Calculations on Li2CuSbS4 (Pc) (-1% biaxial strain in the (001) plane) with DFT (r2SCAN) yield an average volume per atom of 20.8 Å3/atom. With DFT (r2SCAN), we obtain for enargite-type copper selenophosphate an average volume per atom of 20.4 Å3/atom. In the lab, it shows a volume of 20.39 Å³/atom (diffraction). With DFT (PBEsol), we obtain for AuSnBi (Fddd) an average volume per atom of 24.5 Å3/atom. With r2SCAN+D3(BJ)+SOC, we obtain for C2H3AuClN (P2_1/m) an average volume per atom of 13.7 Å3/atom. Calculations on Mn6FeGaN2 (Fm-3m) with DFT (r2SCAN) (remark: doubtful) yield an average volume per atom of 12.2 Å3/atom. Calculations on carbon disulphide (Cmce) (at 2 GPa) with PET-OMat-S+D3(BJ) (machine-learned potential) yield an average volume per atom of 21.4 Å3/atom. With PET-OMat-S (machine-learned potential), we obtain for MnNiZn6 (I4/mmm) (remark: doubtful) an average volume per atom of 13.1 Å3/atom. With r2SCAN+D3(BJ), we obtain for Pd3SeS5 (R3) (+1% biaxial strain in the (0001) plane) an average volume per atom of 17.8 Å3/atom. With DFT (PBEsol), we obtain for Hf3TiO8 (R-3m) (at 16 GPa) an average volume per atom of 9.7 Å3/atom. Calculations on Mg2GeSiN4 (I-4) with DFT (PBEsol) yield an average volume per atom of 11.2 Å3/atom. With PET-OMat-S (machine-learned potential), we obtain for TiCoGe (P-62m) an average volume per atom of 13.8 Å3/atom. Calculations on NpTe2 (P4/nmm) with DFT (r2SCAN) yield an average volume per atom of 30.5 Å3/atom.